r2SCAN with independent particles and HSE06's gap, at long wavelengths predicts that double perovskite La₂MgTiO₆ (on the r2SCAN structure) has a refractive index of 2.11 and a birefringence of 0.0263.

When CsGdHgSe3 (Cmcm) is measured, the band gap is 2.54 eV (orthorhombic, single crystal, (010) face). r2SCAN+rVV10, corrected for spin-orbit coupling predicts that CsGdHgSe3 (Cmcm) has a computed band gap of 1.8 eV.

PBE+D3 gives Tl₄PbTe₃ (I4/mcm) an energy of formation of -0.3 eV per atom.

BLYP gives pyrite-type NiS2 (Pa-3) an elastic constant C33 of 110 GPa, an elastic constant C44 of 49.5 GPa and an elastic constant C66 of 49.5 GPa.

In the lab, SrGe2 (P-3m1) shows a volume of 25.11 Å³/atom (diffraction). optB86b-vdW gives SrGe₂ (P3̄m1) a volume of 25 Å³ per atom.

RPBE predicts that Pd₂Al (Pnma) has a volume of 15 Å³ per atom.

Measurements on Bi2S3 (Pnma) find a static permittivity of 100 (single crystal). RPBE predicts that orthorhombic Bi₂S₃ (remark: it relaxed far from the starting structure) has a static permittivity of 37.

Experiment gives InP (F-43m) a zone-centre LO phonon of 345 cm⁻¹ (zincblende). HSEsol predicts that InP has a highest phonon at Γ with LO-TO splitting of 351 cm⁻¹ and a LO phonon at Γ of 351 cm⁻¹.

As measured, MgTe (P63mc) has a volume of 33.00 Å³/atom (diffraction). OFR2 predicts that wurtzite MgTe has a volume of 33 Å³ per atom.

Experiment gives MnB4 (P21/c) a bulk modulus of 254 GPa (monoclinic, Peierls-distorted, synchrotron powder X-ray diffraction in diamond anvil cell). PBE+D3 predicts that MnB₄ (P2₁/c) has a bulk modulus of 288 GPa.

DFT-r2SCAN gives perovskite KMgF₃ (Pm3̄m) a highest phonon at Γ with LO-TO splitting of 565 cm⁻¹.

As measured, BaIrO3 (9-layer polytype, C2/m) has a saturation moment per atom of 0.006 μB (5 K, magnetisation). B3LYP gives cubic perovskite BaIrO₃ a net moment of 0.0 μB per atom.

DFT-r2SCAN predicts that goslarite (ZnSO₄·7H₂O) has an elastic constant C44 of 11.8 GPa and an elastic constant C66 of 19.0 GPa.

AM05 gives USi3 (Pm-3m) a spin moment of U of 0.00 μB.

When Zn3In2S6 (P3m1) is measured, the volume is 22.29 Å³/atom (diffraction). MS2 gives Zn₃In₂S₆ (P3m1) a volume of 21 Å³ per atom.

In experiments on YbAgGe (P-62m), the ordered moment is 1.62 μB (for Yb, neutron diffraction). optB88-vdW predicts that YbAgGe (P-62m) has a spin moment of Yb of 0.00 μB.